{"compound": "In2Ga2P3As", "space_group": "R3m", "system": "-1.5% uniaxial strain along [0001]", "method": "r²SCAN", "calculated minimum direct energy gap [eV]": 0.679}
{"compound": "Al₄InN₅", "space_group": "R-3m", "system": "-2.25% biaxial strain parallel to (0001)", "method": "AM05", "volume [Å3/atom]": 9}
{"compound": "CrPCl", "space_group": "P-6m2", "system": "at a pressure of 4 GPa", "method": "r2SCAN+rVV10", "near-Fermi-level density of states (DOS, window half-width ≈ 0.2 eV) [states/eV per atom]": 0.807, "spin polarization near E_F [%]": 58.74, "maximum site-projected spin moment [μB]": 3.829}
{"compound": "La₄Si₃O₁₂", "space_group": "R-3", "method": "MACE-MPA-0 (machine-learned potential)", "volume [Å3/atom]": 11}
{"compound": "CuBr₂", "space_group": "C2/m", "system": "+0.8% biaxial strain parallel to (001)", "method": "PBE+D3(BJ)", "volume [Å3/atom]": 25, "observed": "unstrained CuBr2 (C2/m): volume = 25.58 Å³/atom (293 K, diffraction)"}
{"compound": "YAg₂Te₂F", "space_group": "Cmmm", "method": "PET-MAD-S 1.6 (machine-learned potential)", "bulk modulus [GPa]": 47}
{"compound": "Ni₂Fe", "space_group": "I4/mmm", "method": "GGA-PBEsol", "bulk modulus [GPa]": 213}
{"compound": "HfTi3Si2Ge2", "space_group": "Pm", "system": "-1.5% biaxial strain in the (001) plane", "method": "r²SCAN", "volume [Å3/atom]": 16}
{"compound": "SnZnHf₄", "space_group": "C2/m", "method": "GGA-PBEsol", "volume [Å3/atom]": 20}
{"compound": "ZrSiO₄", "space_group": "P-3m1", "method": "GGA-PBEsol", "lattice parameter a [angstrom]": 5.515, "c-axis length [angstrom]": 10.24, "crystallographic density D_x [g/cm3]": 2.257, "mean nearest-neighbor separation [angstrom]": 1.746, "observed": "ZrSiO4 (zircon, I41/amd): density = 4.68 g/cm³ (298 K, approximate)"}
{"compound": "VHfO₄", "space_group": "I-4m2", "method": "LDA", "calculated band gap E_g [eV]": 0.0}
{"compound": "orthorhombic PtSi", "system": "+2.4% biaxial strain parallel to (001)", "method": "MACE-MPA-0 (machine-learned potential)", "strain energy per atom [meV atom⁻¹]": 12.11, "mean biaxial stress (tension positive) [GPa]": 4.983}